Calculated properties

With WC, we obtain for Au3Ag2 (C2/m) (at 8 GPa) a cell volume per atom of 16 Å^3/atom.
With SevenNet-0 (machine-learned potential), we obtain for CuScSi2O6 (R32, no. 155) a cell volume per atom of 9 Å^3/atom.
With PET-OMAD-S (machine-learned potential), we obtain for GeSi5 (P2/m, no. 10) a cell volume per atom of 20 Å^3/atom.
With DFT (r2SCAN), we obtain for Zn6TiO8 (Fm-3m, no. 225) (under uniaxial strain of -0.75% in the [111] direction) a cell volume per atom of 10 Å^3/atom.
Calculations on Cu2CdGeS3Se (Cm, no. 8) with LC-ωPBE yield a cell volume per atom of 20 Å^3/atom.
With SCAN, we obtain for Mg2GeO4 (Fd-3m, no. 227) (remark: doubtful: the pseudopotential, basis or grid may have caused an error) a cell volume per atom of 10 Å^3/atom. In experiments on Mg2GeO4 (Fd-3m), the volume is 10.01 Å³/atom (diffraction).
With HSE03, we obtain for ZnSiO3 ilmenite a cell volume per atom of 9 Å^3/atom. In the lab, ZnSiO3 (C2/c) shows a volume of 11.05 Å³/atom (diffraction).
With PET-OMat-S (machine-learned potential), we obtain for LiScAuGa (F-43m) a cell volume per atom of 17 Å^3/atom.